Computed values

1. β′-molybdic anhydride [#14]: DFT (r2SCAN) mean atomic volume 13 Å3/atom; vs lab value: volume = 13.18 Å³/atom (diffraction)
2. Sc5ZrCu4 [P4/mmm]: DFT (r2SCAN) γ (most stable face and termination) 1.38 J m-2, Φ (lowest-energy face, lowest-energy termination) 3.47 eV
3. La$_{4}$Ir$_{6}$O$_{19}$ [#197]: DFT-PBEsol formation energy -1.8 eV atom⁻¹
4. (010) CuGePSe surface [#29]: DFT (r2SCAN) VBM depth below vacuum 4.8 eV
5. RbCuPdSe$_{5}$ [#11]: DD-r²SCANH with spin-orbit coupling calculated energy band gap 1.8 eV
6. BaMn3O6 [Pnma]: DFT (r2SCAN) net spin moment 0.0 μ_B/atom
7. CaCu5In [Pnma]: DFT (r2SCAN) mass density 7.27 g/cm3, formation energy with respect to competing phases 17 meV per atom, atomization energy per atom 3.58 eV atom⁻¹, Fermi-level density of states 0.37 per eV per atom
8. (011) Sc$_{7}$Pd$_{2}$Te$_{2}$ surface [#44]: DFT (r2SCAN) surface energy γ 0.9 J m-2
9. zircon-type hafnium(IV) silicate: DFT (r2SCAN) static dielectric constant ε$_{0}$ 12; vs lab value: static permittivity = 9.71 (powder, LCR meter at 1 MHz)
10. BiS2 [C2/m]: hybrid DFT (HSE06) calculated min. direct gap 1.90 eV, bandgap calculated with spin–orbit coupling (SOC) 1.19 eV; vs lab value: optical gap = 1.1 eV (at an unstated temperature, by UV-Vis-NIR spectroscopy)
11. β-ferrous molybdate [#12]: r²SCAN+U mass density 4.33 g/cm3, formation energy with respect to competing phases 19 meV per atom; vs lab value: density = 4.368 g/cm³ (β (MnMoO4 type, monoclinic), X-ray density)
12. CdZnSi2As4 [I-4]: DFT (r2SCAN) mean atomic volume 23 Å3/atom
13. Li$_{3}$CuO$_{3}$ [#136]: hybrid DFT (HSE06) calculated min. direct gap 3.08 eV
14. (111) KLaTe$_{4}$ surface [#125]: DFT (r2SCAN) surface energy γ 0.4 J m-2
15. (130) BaYCuSe$_{3}$ surface [#63]: r²SCAN+rVV10 surface energy γ 0.6 J m-2
16. ZrSiO$_{4}$ (zirconium(IV) silicate) [#141]: derived from HSE06, and from the study of self-trapping (r²SCAN, with the carrier's self-interaction removed), with any spin-orbit correction calculated energy gap, corrected for any spin-orbit coupling, minus the depth of the self-trapped hole (STH) state measured from the VBM 5.19 eV